Task: estimate the the RPA on formation and cohesion (on r2SCAN's orbitals) result for rock-salt protactinium carbide.
Answer: formation energy from exact exchange plus RPA correlation (EXX+RPA) -0.81 eV/atom

Task: estimate the the RPA on formation and cohesion (on r2SCAN's orbitals) result for ZrOsGe (P6̄2m) (remark: from hcp Zr).
Answer: formation energy from exact exchange plus RPA correlation (EXX+RPA) -0.67 eV/atom

Q: What does the RPA on formation and cohesion (on r2SCAN's orbitals) give for γ-titanium monoaluminide (P4/mmm) (remark: from hcp Ti)?
A: The formation energy from exact exchange plus RPA correlation (EXX+RPA) is -0.41 eV/atom.
As measured, it has a formation enthalpy of -72.7 kJ/mol, or -0.377 eV per atom.